Compound, Space group, Case, Method, Result, experiment
AgInSe2, R-3m, -, PBE, elastic tensor component C44 -8.53 GPa, -
ScCuSn, F-43m, -, PBEsol, "elastic tensor component C44 59.40 GPa; νH 0.246; speed of sound (longitudinal, polycrystalline) 5.155 km/s; polycrystalline transverse sound velocity 2.992 km/s; Debye temperature from elastic wave velocities 368.0 K", -
Hf2CuAl, P4/mmm, -, PET-OMat-S (machine-learned potential), "elastic tensor component C44 69.35 GPa; νH 0.328; speed of sound (longitudinal, polycrystalline) 4.095 km/s; polycrystalline transverse sound velocity 2.074 km/s; Debye temperature from elastic wave velocities 265.4 K", -
Y2ScInN4, P4mm, -, PET-OMAD-S (machine-learned potential), "elastic tensor component C44 106.6 GPa; νH 0.235; speed of sound (longitudinal, polycrystalline) 7.111 km/s; polycrystalline transverse sound velocity 4.183 km/s; Debye temperature from elastic wave velocities 584.8 K", -
VWSi4, P4/mmm, -, PET-OMAD-S (machine-learned potential), "elastic tensor component C44 171.0 GPa; νH 0.189; speed of sound (longitudinal, polycrystalline) 7.325 km/s; polycrystalline transverse sound velocity 4.537 km/s; Debye temperature from elastic wave velocities 634.3 K", -
MgCdS2, R3m, -, PET-OMAD-S (machine-learned potential), "elastic tensor component C44 14.79 GPa; νH 0.367; speed of sound (longitudinal, polycrystalline) 4.774 km/s; polycrystalline transverse sound velocity 2.189 km/s; Debye temperature from elastic wave velocities 255.9 K", -
ScGaAlN3, P3m1, -, MACE-MPA-0 (machine-learned potential), "elastic tensor component C44 97.50 GPa; νH 0.285; speed of sound (longitudinal, polycrystalline) 8.575 km/s; polycrystalline transverse sound velocity 4.705 km/s; Debye temperature from elastic wave velocities 726.4 K", -
AlB2-type hafnium diboride, P6/mmm, -, PET-OMAD-S (machine-learned potential), "elastic tensor component C44 221.1 GPa; highest Γ-point phonon frequency of the simulation cell 763.9 cm⁻¹; νH 0.148; speed of sound (longitudinal, polycrystalline) 6.656 km/s; polycrystalline transverse sound velocity 4.279 km/s; Debye temperature from elastic wave velocities 654.6 K", "Poisson's ratio 0.12 (AlB2 type), Debye temperature 550 K"
gamma-magnesium silver antimonide, -, -, PBEsol, "elastic tensor component C44 35.05 GPa; νH 0.349; speed of sound (longitudinal, polycrystalline) 3.958 km/s; polycrystalline transverse sound velocity 1.904 km/s; Debye temperature from elastic wave velocities 225.5 K", "MgAgSb (I-4c2): longitudinal speed of sound 3.36 km/s, transverse speed of sound 1.715 km/s"
AuAg2Cd, P-3m1, -, PET-MAD-S 1.6 (machine-learned potential), "elastic tensor component C44 22.78 GPa; νH 0.382; speed of sound (longitudinal, polycrystalline) 3.177 km/s; polycrystalline transverse sound velocity 1.389 km/s; Debye temperature from elastic wave velocities 177.7 K", -
Ga2Ge, I4/mcm, -, MACE-MPA-0 (machine-learned potential), "elastic tensor component C44 8.32 GPa; νH 0.440; speed of sound (longitudinal, polycrystalline) 3.254 km/s; polycrystalline transverse sound velocity 1.064 km/s; Debye temperature from elastic wave velocities 133.0 K", -
VZr2N3, P-3m1, -, PET-OMat-S (machine-learned potential), "elastic tensor component C44 161.5 GPa; νH 0.274; speed of sound (longitudinal, polycrystalline) 7.644 km/s; polycrystalline transverse sound velocity 4.263 km/s; Debye temperature from elastic wave velocities 634.0 K", -
Ag2CuRu, P3m1, -, PET-OMat-S (machine-learned potential), "elastic tensor component C44 31.79 GPa; νH 0.348; speed of sound (longitudinal, polycrystalline) 4.417 km/s; polycrystalline transverse sound velocity 2.132 km/s; Debye temperature from elastic wave velocities 287.8 K", -
CdZn2S3, I-4m2, -, PET-OMAD-S (machine-learned potential), "elastic tensor component C44 36.94 GPa; νH 0.329; speed of sound (longitudinal, polycrystalline) 4.854 km/s; polycrystalline transverse sound velocity 2.450 km/s; Debye temperature from elastic wave velocities 296.8 K", -
Sc3In, Pm-3m, -, PBE, "elastic tensor component C44 40.56 GPa; νH 0.271; speed of sound (longitudinal, polycrystalline) 4.850 km/s; polycrystalline transverse sound velocity 2.717 km/s; Debye temperature from elastic wave velocities 316.1 K", "Sc3In (P63/mmc): Debye temperature 343 K (from elastic constants, sound velocity)"
zinc-blende CdS, F-43m, at 2 GPa, PBEsol, "elastic tensor component C44 24.67 GPa; νH 0.395; speed of sound (longitudinal, polycrystalline) 4.303 km/s; polycrystalline transverse sound velocity 1.794 km/s; Debye temperature from elastic wave velocities 209.3 K", "CdS (P63mc) at ambient pressure: longitudinal speed of sound 4.5 km/s (300 K), Debye temperature 219 K; CdS (hexagonal, P63mc) at ambient pressure: Poisson's ratio 0.38 (293 K, polycrystal average from single-crystal data); CdS (hexagonal, point group 6mm, P63mc) at ambient pressure: transverse speed of sound 1800 m/s (single crystal, shear mode)"